| compound | space group | system | theory | result | experiment |
|---|---|---|---|---|---|
| B7As3Sb4 | R3, No. 146 | (0001) plane strained biaxially by -2.4% | HSE06 | a-axis lattice constant 9.186 angstrom; c-axis length 8.773 angstrom; volumetric mass density 6.119 g/cm^3; mean nearest-neighbour distance 2.099 angstrom; min. Sb–1NN distance 2.184 angstrom; longest Sb bond length in the first coordination shell 2.253 angstrom | - |
| antimonyl bromide | P4/nmm, No. 129 | (001) plane strained biaxially by +3% | HSE06+D3 | a-axis lattice constant 3.889 angstrom; c-axis length 8.215 angstrom; volumetric mass density 5.819 g/cm^3; mean nearest-neighbour distance 2.556 angstrom; min. Br–1NN distance 3.136 angstrom; longest Br bond length in the first coordination shell 3.305 angstrom | - |
| Fe2Co2Ni | R3m, No. 160 | - | GGA-PBEsol | a-axis lattice constant 2.465 angstrom; c-axis length 30.53 angstrom; volumetric mass density 8.936 g/cm^3; mean nearest-neighbour distance 2.446 angstrom; min. Co–1NN distance 2.417 angstrom; longest Co bond length in the first coordination shell 2.497 angstrom | - |
| C9H8INO2S | P-1, No. 2 | at 6 gigapascals | r2SCAN+D3(BJ) | a-axis lattice constant 3.951 angstrom; lattice parameter b 8.585 angstrom; c-axis length 12.65 angstrom; volumetric mass density 2.563 g/cm^3; mean nearest-neighbour distance 1.239 angstrom; min. H–1NN distance 1.081 angstrom | C9H8INO2S (P-1): a = 4.313, b = 9.435, c = 13.821 Å (298 K, on the paper's own axes) |
| V2TiSi2C5 | P3m1, No. 156 | (0001) plane strained biaxially by +0.5% | r²SCAN | a-axis lattice constant 3.166 angstrom; c-axis length 13.13 angstrom; volumetric mass density 3.874 g/cm^3; mean nearest-neighbour distance 1.917 angstrom; min. C–1NN distance 1.859 angstrom; longest C bond length in the first coordination shell 2.098 angstrom | - |
| Sr2In6Sn | P-3m1, No. 164 | - | r²SCAN | a-axis lattice constant 6.746 angstrom; c-axis length 6.556 angstrom; volumetric mass density 6.317 g/cm^3; mean nearest-neighbour distance 3.152 angstrom | - |
| In4Ga2P5As | P3m1, No. 156 | - | HSE06 | a-axis lattice constant 4.094 angstrom; c-axis length 20.15 angstrom; volumetric mass density 4.703 g/cm^3; mean nearest-neighbour distance 2.480 angstrom; min. Ga–1NN distance 2.365 angstrom; longest Ga bond length in the first coordination shell 2.469 angstrom | - |
| CuNbO3 | P21/c, No. 14 | (100) plane strained biaxially by +0.8% | r²SCAN | a-axis lattice constant 5.583 angstrom; lattice parameter b 5.168 angstrom; c-axis length 7.751 angstrom; volumetric mass density 6.105 g/cm^3; mean nearest-neighbour distance 1.923 angstrom; min. Nb–1NN distance 1.884 angstrom | - |
| Ge7Se6Te | C2/m | at 3 GPa | r²SCAN | a-axis lattice constant 17.22 angstrom; lattice parameter b 3.954 angstrom; c-axis length 9.662 angstrom; volumetric mass density 6.044 g/cm^3; mean nearest-neighbour distance 2.757 angstrom; min. Se–1NN distance 2.734 angstrom | - |
| Ti4RuFe3 | I4/mmm, No. 139 | at 4 gigapascals | r²SCAN | a-axis lattice constant 4.184 angstrom; c-axis length 23.68 angstrom; volumetric mass density 7.372 g/cm^3; mean nearest-neighbour distance 2.553 angstrom; min. Ru–1NN distance 2.576 angstrom; longest Ru bond length in the first coordination shell 2.578 angstrom | - |
| ScPt2Hg | P4/mmm, No. 123 | - | r²SCAN | a-axis lattice constant 4.185 angstrom; c-axis length 3.976 angstrom; volumetric mass density 15.16 g/cm^3; mean nearest-neighbour distance 2.886 angstrom | - |
| Pd2AgAuZn | Cmcm, No. 63 | - | r²SCAN | a-axis lattice constant 4.158 angstrom; lattice parameter b 17.96 angstrom; c-axis length 4.147 angstrom; volumetric mass density 12.51 g/cm^3; mean nearest-neighbour distance 2.688 angstrom | - |
| double perovskite MgLa2GeO6 | - | - | HSE06 | a-axis lattice constant 5.514 angstrom; c-axis length 13.29 angstrom; volumetric mass density 6.702 g/cm^3; mean nearest-neighbour distance 2.013 angstrom; min. La–1NN distance 2.420 angstrom; longest La bond length in the first coordination shell 2.420 angstrom | - |
| Pd5SnTe2 | I4/mmm, No. 139 | (001) plane strained biaxially by -1% | r2SCAN+D3(BJ) | a-axis lattice constant 3.972 angstrom; c-axis length 19.68 angstrom; volumetric mass density 9.689 g/cm^3; mean nearest-neighbour distance 2.683 angstrom; min. Sn–1NN distance 2.809 angstrom; longest Sn bond length in the first coordination shell 2.819 angstrom | - |
| β-BaHfP2O8 | - | - | r²SCAN | a-axis lattice constant 5.249 angstrom; volumetric mass density 4.700 g/cm^3; mean nearest-neighbour distance 1.685 angstrom | - |
| ZrTiNi2Ge4 | P4mm, No. 99 | - | r²SCAN | a-axis lattice constant 3.748 angstrom; c-axis length 8.726 angstrom; volumetric mass density 7.410 g/cm^3; mean nearest-neighbour distance 2.537 angstrom | - |
| CdHgZn2Te4 | Pm, No. 6 | (001) plane strained biaxially by -2.4% | HSE06 | a-axis lattice constant 7.217 angstrom; lattice parameter b 4.371 angstrom; c-axis length 7.923 angstrom; volumetric mass density 6.340 g/cm^3; mean nearest-neighbour distance 2.681 angstrom; min. Te–1NN distance 2.631 angstrom | - |
| CsRbTeSe | P3m1, No. 156 | - | HSE06 | a-axis lattice constant 5.764 angstrom; c-axis length 6.547 angstrom; volumetric mass density 3.746 g/cm^3; mean nearest-neighbour distance 3.129 angstrom | - |
| GeSb4S7 | P-3m1, No. 164 | (0001) plane strained biaxially by -0.75% | r2SCAN+rVV10 | a-axis lattice constant 3.846 angstrom; c-axis length 21.81 angstrom; volumetric mass density 4.660 g/cm^3; mean nearest-neighbour distance 2.680 angstrom; min. S–1NN distance 2.648 angstrom; longest S bond length in the first coordination shell 2.882 angstrom | - |
| In2SeS | P-6m2, No. 187 | (0001) plane strained biaxially by +1% | r2SCAN+D3(BJ) | a-axis lattice constant 3.986 angstrom; c-axis length 16.52 angstrom; volumetric mass density 4.979 g/cm^3; mean nearest-neighbour distance 2.592 angstrom; min. In–1NN distance 2.550 angstrom; longest In bond length in the first coordination shell 2.796 angstrom | - |
| Pb3Si13 | R3m, No. 160 | uniaxially strained by +1.5% along [0001] | r²SCAN | a-axis lattice constant 4.010 angstrom; c-axis length 80.86 angstrom; volumetric mass density 4.366 g/cm^3; mean nearest-neighbour distance 2.414 angstrom; min. Pb–1NN distance 2.573 angstrom; longest Pb bond length in the first coordination shell 2.694 angstrom | - |
| Rh4Cu3Ag2 | Imm2, No. 44 | - | GGA-PBEsol | a-axis lattice constant 3.820 angstrom; lattice parameter b 8.044 angstrom; c-axis length 7.944 angstrom; volumetric mass density 11.13 g/cm^3; mean nearest-neighbour distance 2.591 angstrom | - |
| Ca2CuGe2 | C2/m, No. 12 | uniaxially strained by -0.5% along [100] | r²SCAN | a-axis lattice constant 10.52 angstrom; lattice parameter b 4.357 angstrom; c-axis length 10.54 angstrom; volumetric mass density 4.527 g/cm^3; mean nearest-neighbour distance 2.734 angstrom; min. Ge–1NN distance 2.504 angstrom | - |
| CaZn | Pm-3m, No. 221 | - | r²SCAN | a-axis lattice constant 3.653 angstrom; volumetric mass density 3.594 g/cm^3; mean nearest-neighbour distance 3.163 angstrom | CaZn (CrB type, Cmcm): density 3.23 g/cm³ (X-ray density, X-ray diffraction) |
| ZnAl4As4S | R3m | -2.4% biaxial strain in the (0001) plane | HSE06 | a-axis lattice constant 3.898 angstrom; c-axis length 49.29 angstrom; volumetric mass density 3.879 g/cm^3; mean nearest-neighbour distance 2.385 angstrom; min. Zn–1NN distance 2.411 angstrom; longest Zn bond length in the first coordination shell 2.418 angstrom | - |
| Rb2InGaAs2O | Cm, No. 8 | - | HSE06 | a-axis lattice constant 12.64 angstrom; lattice parameter b 4.177 angstrom; c-axis length 8.149 angstrom; volumetric mass density 4.678 g/cm^3; mean nearest-neighbour distance 2.459 angstrom; ∠(a, c) of the conventional cell 120.7 deg | - |
| TiV3In2Ge2 | P3m1, No. 156 | - | r²SCAN | a-axis lattice constant 3.399 angstrom; c-axis length 14.18 angstrom; volumetric mass density 6.735 g/cm^3; mean nearest-neighbour distance 2.533 angstrom | - |
| CePdIn2 | Cmcm, No. 63 | - | GGA-PBEsol | a-axis lattice constant 4.634 angstrom; lattice parameter b 10.49 angstrom; c-axis length 7.238 angstrom; volumetric mass density 8.989 g/cm^3; mean nearest-neighbour distance 2.820 angstrom | a = 4.621, b = 10.694, c = 7.455 Å (single crystal, 293 K, single-crystal X-ray diffraction, on the paper's own axes) |
| VNi2Ge | P21/m, No. 11 | - | r²SCAN | a-axis lattice constant 5.048 angstrom; lattice parameter b 3.793 angstrom; c-axis length 5.213 angstrom; volumetric mass density 8.318 g/cm^3; mean nearest-neighbour distance 2.391 angstrom; ∠(a, c) of the conventional cell 105.4 deg | - |
| LuNbSe4 | C2/c, No. 15 | - | r²SCAN | a-axis lattice constant 8.077 angstrom; lattice parameter b 14.02 angstrom; c-axis length 6.410 angstrom; volumetric mass density 6.669 g/cm^3; mean nearest-neighbour distance 2.569 angstrom; ∠(a, c) of the conventional cell 126.8 deg | - |
| MnIrZn4 | C2/m, No. 12 | uniaxially strained by +1% along [100] | r²SCAN | a-axis lattice constant 9.110 angstrom; lattice parameter b 4.226 angstrom; c-axis length 5.347 angstrom; volumetric mass density 10.22 g/cm^3; mean nearest-neighbour distance 2.501 angstrom; min. Mn–1NN distance 2.674 angstrom | - |
| NbTe4 | P4/mcc | - | r²SCAN | a-axis lattice constant 6.599 angstrom; c-axis length 6.939 angstrom; volumetric mass density 6.631 g/cm^3; mean nearest-neighbour distance 2.900 angstrom; min. Te–1NN distance 2.900 angstrom; longest Te bond length in the first coordination shell 2.969 angstrom | a = 6.499, c = 6.837 Å (subcell of superstructure) |